Calculated properties

orthorhombic SiS₂ (space group Ibam, orthorhombic) (uniaxial ε_[010] = -2.25%, ε⊥ = 0) was studied in DFT-HSE06, where its calculated band gap equals 3.70 eV.

Within DFT-PBE, FePtP (space group P6̄2m, hexagonal) is found to have a DOS within ~0.2 eV of EF of 0.830 states/eV per atom, a spin polarisation in the vicinity of the Fermi level of -40.56 % and a maximum spin magnetic moment on a single atom of 2.462 μB.

Within DFT-PBE, fcc Ir (space group Fm-3m) (+1.5% biaxial strain in the (111) plane, other dimensions held) is found to have a DOS within ~0.2 eV of EF of 1.002 states/eV per atom, a Fermi-surface average of vF of 7.379 10⁵ m/s, an E_strained − E_unstrained of 16.32 meV per atom and an average in-plane stress (tensile positive) of 11.61 GPa.

ZrNb2N3 (space group Immm) was studied in PET-OMat-S (machine-learned potential), where its mean atomic volume equals 11.4 Å³/atom.

Ti₃VSi₄ (space group Pmmm, orthorhombic) (uniaxial [100] strain of -2.4%) was studied in PW91, where its DOS within ~0.2 eV of EF equals 0.593 states/eV per atom.

hexagonal Ag₂O (space group P3̄m1, trigonal) (under biaxial strain of +4.5% in the (0001) plane, other dimensions fixed) was studied in DFT (LDA) (remark: without LO-TO splitting), where its highest optical phonon frequency at Γ equals 280 cm-1. In the lab, unstrained Ag2O (Pn-3m) shows a highest zone-centre phonon of 540 cm⁻¹ (powder, 300 K, far-infrared absorption).

Within SevenNet-0 (machine-learned potential), ordered GeS₀.₅Te₀.₅ (space group Cm, monoclinic) (uniaxial [100] strain of +2.4%) (remark: doubtful: it relaxed to a cell whose proportions differ from the given one's by over 8%) is found to have a mean atomic volume of 27.1 Å³/atom.

Within DFT-PBEsol, HfSiSe (space group P4/nmm, tetragonal) (+2% (001) biaxial strain) is found to have an average in-plane stress (tensile positive) of 4.644 GPa.

Within PW91, MoSiC₂ (space group P6₃mc, hexagonal) (-1% (0001) biaxial strain) is found to have a mean atomic volume of 11.6 Å³/atom.

Within PET-OMat-S (machine-learned potential), ThRu₃Si₂ (space group P6/mmm, hexagonal) (+1% (112̄0) biaxial strain) is found to have an E_strained − E_unstrained of 3.937 meV per atom and an average in-plane stress (tensile positive) of 3.569 GPa.

Within DFT (LDA), ordered Ge₀.₈₇₅Si₀.₁₂₅C (space group P3m1, trigonal) (-1.6% (0001) biaxial strain) is found to have a DOS within ~0.4 eV of EF of 0.167 states/eV per atom.

Within DFT-PBE, Sc3AlN4 (space group C2/m) (+6.75% shear strain between [100] and [010]) (remark: doubtful: the gap is so narrow that the bands may be inverted) is found to have an electron effective mass m* of 0.31 m₀.

Within DFT-r2SCAN, ordered Hf₀.₇₅Zr₀.₂₅O₂ (space group P1, triclinic) is found to have a formation enthalpy of -3.77 eV/atom.

Within DFT-PBEsol, SiGe5N8 (space group Pm) (+1.5% uniaxial strain along [001], other dimensions held) is found to have a lowest zone-centre optic mode frequency (negative when imaginary) of 110.6 cm-1.

AlSb (space group F-43m) was studied in DFT-PBE, where its lattice constant a equals 6.218 Å, its density ρ equals 4.109 g/cm³, its mean NN distance equals 2.693 Å, its shortest Sb–neighbor distance in the first coordination shell equals 2.693 Å and its longest Sb–neighbour distance in the first coordination sphere equals 2.693 Å. In the lab, it shows a = 6.136 Å (zincblende, 298 K) and a density of 4.26 g/cm³ (cubic, 298 K).

HgZn3S4 (space group P3m1) was studied in Stillinger-Weber (force field), where its compression modulus equals 83 GPa.

Within DFT-PBEsol, fcc Co is found to have a lattice constant a of 3.465 Å, a density ρ of 9.406 g/cm³ and a mean NN distance of 2.450 Å. In the lab, it shows a = 3.554 Å (fcc, powder, in Co-W compact annealed at 800 C, X-ray diffraction) and a density of 8.8 g/cm³ (fcc, 298 K).

Na4Fe3ZnAs4 (space group Pmm2) (+0.5% uniaxial strain along [100]) was studied in DFT-PBE, where its mean atomic volume equals 19.0 Å³/atom.

Within DFT-r2SCAN, MgGa₂PbO₆ (space group R3̄, rhombohedral) (at a pressure of 3 GPa) is found to have a mean atomic volume of 11.5 Å³/atom.

LN-type ZnSnO₃ was studied in DFT-PBEsol, where its formation enthalpy equals -1.63 eV/atom.

GeSb₂S₄ (space group R3m, rhombohedral) (uniaxial [112̄0] strain of +3%) was studied in rev-vdW-DF2, where its lattice constant a equals 3.866 Å, its cell parameter along the c axis equals 37.31 Å, its density ρ equals 4.500 g/cm³, its mean NN distance equals 2.647 Å, its shortest S–neighbor distance in the first coordination shell equals 2.500 Å and its longest S–neighbour distance in the first coordination sphere equals 2.926 Å.

rock-salt BaSe (space group Fm-3m) was studied in DFT (LDA), where its orientationally averaged electronic relative permittivity εr,∞ equals 5.649, its isotropically averaged refractive index n(λ → ∞) equals 2.377 and its birefringence (ne − no) equals 0.000. In experiments on it, the electronic permittivity is 4.97 (rock-salt) and the refractive index is 2.268 (B1, at 589 nm).

ordered CuGa₀.₅Al₀.₅O₂ (space group P3̄m1, trigonal) (-1.2% (0001) biaxial strain) was studied in GW (G₀W₀@PBE), where its calculated direct band gap equals 2.933 eV.

Within DFT-PBE, MoMn₃O₈ (space group P2/m, monoclinic) is found to have a shortest Mn–neighbor distance in the first coordination shell of 1.873 Å and a longest Mn–neighbour distance in the first coordination sphere of 1.974 Å.